Calculated properties

Compound  Space group  System  experiment  Method  Remark  Result
Sr2In2Se5  Ima2  -  -  PBEsol  -  formation enthalpy -1.14 eV/atom
PdBaS2  Cmcm, no. 63  -1% equibiaxial strain in (001)  -  PBEsol  -  average volume per atom 24.3 Å^3/atom
bridgmanite (magnesium metasilicate)  -  -  volume = 8.13 Å³/atom (diffraction)  rigid-ion Morse (force field)  -  average volume per atom 8.7 Å^3/atom
Sr2Pd4As3Bi  P-4m2, no. 115  -  -  SOGGA  -  mean density of states in a window of roughly ±0.2 eV centred on EF 0.511 states/eV per atom
YLiCs2I6  Fm-3m, no. 225  -1% [110] uniaxial strain  -  HSE06  -  theoretical min. direct gap 4.032 eV; E_strain 0.275 meV per atom; uniaxial stress σ (positive in tension) -0.195 GPa
CaAu4Pt2  I4/mmm  -  -  PET-OMAD-S (machine-learned potential)  -  average volume per atom 18.1 Å^3/atom
ordered Si0.75Ge0.25C  Amm2, no. 38  at 12 GPa  -  r2SCAN0  -  theoretical min. direct gap 4.571 eV
Ni8Co4Fe  C2/m, no. 12  at 4 GPa  -  PBEsol  -  distance from iron to the furthest atom in its first coordination sphere 2.447 Å; dilatation ΔV/V -1.634 %
TaLu2YO7  Cmcm, no. 63  +2.25% (001) biaxial strain, out-of-plane dimension fixed  -  HSE06  -  nearest-neighbor distance averaged over all atoms 2.097 Å; shortest Y–neighbor distance in the first coordination shell 2.310 Å; distance from yttrium to the furthest atom in its first coordination sphere 2.669 Å
Cs2CdZnF6  Fm-3m  -  -  PET-MAD-S 1.6 (machine-learned potential)  -  polycrystalline longitudinal elastic wave velocity vl 4.400 km/s; isotropic aggregate VS 2.326 km/s; θD from elastic constants 305.4 K
PbRuLa  P4/nmm, no. 129  -  -  optB88-vdW  doubtful: it includes the strain energy of another functional's geometry  formation enthalpy -0.26 eV/atom
Ba2Zn2Sn  C2/c  -  -  r2SCAN+rVV10  -  mean density of states in a window of roughly ±0.2 eV centred on EF 0.599 states/eV per atom